DFT results

Ca1 Ge1 H2 O4 [#122], under 6 GPa pressure by LDA -> volume 9 Å³/atom
MnPS3 [C2/m] by rev-vdW-DF2 -> volume 20 Å³/atom
δ′-Ti$_2$N, +0.75% (001) biaxial strain by PBE -> volume 13 Å³/atom; vs measured: unstrained Ti2N (I41/amd): volume 12.58 Å³/atom (diffraction)
BVO4 [Cmmm], at 15 GPa by MACE-MPA-0 (machine-learned potential) (remark: doubtful: it relaxed to a cell whose proportions differ from the given one's by over 8%) -> volume 8 Å³/atom
HfZrN2 [P4/mmm], +1% uniaxial strain along [100] by LAK -> volume 12 Å³/atom
Ge1 Si3 [#160], -3% (0001) biaxial strain by GFN1-xTB (tight binding) -> volume 22 Å³/atom
rutile (TiO$_2$), +1.2% (100) biaxial strain by PBEsol -> volume 10 Å³/atom; vs measured: unstrained TiO2 (P42/mnm): volume 10.41 Å³/atom (diffraction)
Ag1 F6 Ni1 Rh1 [#102] by PBE+U -> volume 14 Å³/atom